optPBE-vdW gives YScCS [P63mc] a DOS within ~0.2 eV of EF of 0.035 states/eV per atom.
r²SCAN gives Cr₂Al₃(1 1 0) surface [P4₁32] (9.1 Å thick film) a DOS within ~0.2 eV of EF of 0.766 states/eV per atom.
WC gives HoTiGe [P4/nmm] a DOS within ~0.2 eV of EF of 6.144 states/eV per atom, a degree of spin polarisation around EF of -85.06 % and a largest local spin magnetic moment μ_spin of 3.633 Bohr magnetons. When it is measured, the ordered moment is 10 μB (for Ho, 2 K, neutron powder diffraction).
HSE06 predicts that Ca₂Cu₃O₅(1 0 0) surface [Cmmm] (3.8 Å thick film) has a DOS within ~0.2 eV of EF of 0.254 states/eV per atom.
WC gives MoRu₂ [P6₃/mmc] a DOS within ~0.2 eV of EF of 0.942 states/eV per atom.
PBEsol predicts that HfCoGe(0 0 1) surface [Pnma] (3.6 Å thick film) has a DOS within ~0.2 eV of EF of 0.742 states/eV per atom.
r²SCAN predicts that InSn₃(0001) surface [P6₃/mmc] (8.2 Å thick film) (remark: doubtful) has a DOS within ~0.2 eV of EF of 0.597 states/eV per atom.
r²SCAN predicts that UMoC₂(0 0 1) surface [Pnma] (16.5 Å thick film) has a DOS within ~0.2 eV of EF of 0.944 states/eV per atom.
HSE06 predicts that a (0001) surface slab of TaRu₃ (approx. thickness 9 Å, Rh instead of the outermost Ru) has a DOS within ~0.2 eV of EF of 0.659 states/eV per atom.
LDA predicts that palladium silicide(1 0 0) surface [P4/nmm] (9.3 Å thick film) has a DOS within ~0.2 eV of EF of 0.299 states/eV per atom.
LDA gives Au₄GaSnSb₂(1 0 0) surface [I4/mmm] (11.2 Å thick film) a DOS within ~0.2 eV of EF of 0.451 states/eV per atom.
HSEsol gives Ti₂GaC MAX phase(101̄0) surface (7.9 Å thick film) (remark: doubtful) a DOS within ~0.2 eV of EF of 0.439 states/eV per atom.
HISS predicts that TaPt₂Pd(0 0 1) surface [Pmmn] (14.5 Å thick film) has a DOS within ~0.2 eV of EF of 0.319 states/eV per atom.
LDA predicts that marcasite-type nickel diselenide(0 0 1) surface (3.6 Å thick film) has a DOS within ~0.2 eV of EF of 0.270 states/eV per atom.
LDA gives Hf₂TiNi [P4/mmm] a DOS within ~0.2 eV of EF of 1.062 states/eV per atom and a Fermi-surface average of vF of 2.783 10⁵ m/s.
HSE06 gives a (001) surface slab of HfZrCuSi₄ (~7 Å thick, indexed on the ordered crystal's axes) a DOS within ~0.2 eV of EF of 0.300 states/eV per atom.
HSE06+D3(BJ) predicts that an ultrathin sheet of TaCoTe₂ [P2₁/c] (thickness of 2 layers) has a DOS within ~0.2 eV of EF of 0.146 states/eV per atom.
r²SCAN predicts that the (10-11) surface of TaNb6Co6 [R-3m] (12.6 Å film) has a DOS within ~0.2 eV of EF of 1.189 states/eV per atom.
HSE06 predicts that Au₄Ag₄Sn [I4/mmm] (remark: doubtful) has a DOS within ~0.2 eV of EF of 0.195 states/eV per atom.
r²SCAN predicts that the (100) surface of TaPt [Pmma] (16.1 Å film) has a DOS within ~0.2 eV of EF of 0.627 states/eV per atom.
HSE12s predicts that Ag₄CuIn₃ [P3m1] has a DOS within ~0.2 eV of EF of 0.273 states/eV per atom.
TASK predicts that NdRu₂Ge₂(1 0 0) surface [I4/mmm] (8.4 Å thick film) has a DOS within ~0.2 eV of EF of 0.734 states/eV per atom.
PBEsol predicts that Pd₂Te₃(101̄0) surface [R3̄] (8.1 Å thick film) has a DOS within ~0.2 eV of EF of 0.481 states/eV per atom.
r2SCAN+SOC gives Sc₂Ta₃C₄(0 0 1) surface [C2/m] (20.6 Å thick film) a DOS within ~0.2 eV of EF of 0.309 states/eV per atom.